HfTiSi (P4/nmm), +0.8% uniaxial strain along [110] | HSE06 | calculated electronic band gap 0.00 eV
BiSb₂ScSe₂Te₄ (Pm), +1% biaxial strain in the (010) plane | DD-RSH-CAM | calculated electronic band gap 0.94 eV
InMo₃ (P4/mmm), on the lattice of Ta3In | HSE06 | calculated electronic band gap 0.00 eV
AsGaIn₂Sb₂ (P4̄m2), at 8 GPa | r²SCAN | calculated electronic band gap 0.45 eV
NiWO4 (P2/c), -1% biaxial strain in the (001) plane | HSE06 (remark: not the ground state) | calculated electronic band gap 3.50 eV [lab value: unstrained NiWO4 (monoclinic wolframite, P2/c): band gap = 3.0 eV (powder, 300 K, optical absorption)]
CaZnAgGa (F-43m), on the lattice of CaMgAgGa | r²SCAN | calculated electronic band gap 0.00 eV
AlGaTe₂ (Pnma) | LDA | calculated electronic band gap 1.01 eV
Cd2SnSiP4 (I-42m), on the lattice of Cd2SnSiAs4 | PBEsol | calculated electronic band gap 0.00 eV
cubic AlP, +3.6% uniaxial strain along [111] | r2SCAN+D3(BJ)-ATM | calculated electronic band gap 1.78 eV [lab value: unstrained AlP (F-43m): band gap = 2.5 eV (300 K)]
S₅Se₃W₄ (P3m1) | HISS | calculated electronic band gap 0.87 eV
GaTe (R3̄m), -1.5% uniaxial strain along [11-20] | HSE06+D3(BJ) | calculated electronic band gap 0.50 eV [lab value: unstrained GaTe (C2/m): band gap = 1.64 eV (single crystal, 295 K, optical absorption)]
Cu₂MgSi₂Sr (P3̄m1) | HSEsol | calculated electronic band gap 0.00 eV
Be₂Cd₂Te₅Zn (R3m) | HSE06 | calculated electronic band gap 2.17 eV
AlMo₂O₈Rb (P3̄m1) | HSE06 | calculated electronic band gap 5.43 eV
AgPtW (P4/nmm) | HISS | calculated electronic band gap 0.00 eV
BaIS (C2/m) | evGW@r2SCAN | calculated electronic band gap 3.84 eV
AlAsB₅P₅ (Pm) | HISS | calculated electronic band gap 0.82 eV
TiTaNbC3 (P4mm), on the lattice of VTaNbC3 | SOGGA | calculated electronic band gap 0.00 eV
ScGaWO6 (P-31c) | PBEsol | calculated electronic band gap 2.21 eV
CCdN₂ (R3̄m), +1.5% uniaxial strain along [11-20] | r²SCAN | calculated electronic band gap 2.73 eV
Cu₃GaHf₂ (R3̄m) | PBEsol+SOC | calculated electronic band gap 0.00 eV
Fe₂LaSi₂ (I4/mmm) | PBEsol+DMFT | calculated electronic band gap 0.00 eV
CsLi₂N (P1) | HSE06 | calculated electronic band gap 1.43 eV
Pt₂S₂Te₄Zr (P3m1), at 1.5 GPa | M06-SX | calculated electronic band gap 0.00 eV